Simulation summary

We ran r²SCAN on Ba2MgIrO6 (P-3m1, #164) and found that its bulk modulus is 122 GPa.
We ran r2SCAN+rVV10 on Th2PTe (R-3m, #166) and found that its shear modulus is 34 GPa and its Young's modulus is 91 GPa.
We ran r²SCAN on the (110) surface of orthorhombic CoTe2 (Pnnm) and found that its surface energy is 0.56 J/m2.
We ran GGA-PBEsol on Nb11B2N5 (Pmn2_1, #31) and found that its bulk modulus is 271 GPa.
When B5O3N3 (Pmmn, #59) is calculated with r²SCAN, the volume is 9.6 Å³/atom.
We ran AFQMC on the volume (with the RPA's size correction) on orthorhombic calcium fluoride and found that its volume by AFQMC is 12.37 Å³ per atom, its correction by AFQMC to the volume is 0.8 % and its bulk modulus by AFQMC is 81 GPa. When it is measured, the bulk modulus is 74.5 GPa (PbCl2 type). When CaF2 (Fm-3m) is measured, the volume is 13.50 Å³/atom (100 K, diffraction).
We ran r²SCAN on NiTi2NbN5 (C2/m) and found that its net magnetic moment is 0.00 μB/atom.
When Li5GaS4 (P3_121, #152) is calculated with r2SCANh, the calculated least direct gap is 3.54 eV, the calculated band gap with spin-orbit coupling is 3.54 eV, the density is 2.30 g/cm³ and the energy above competing phases is 21 meV/atom.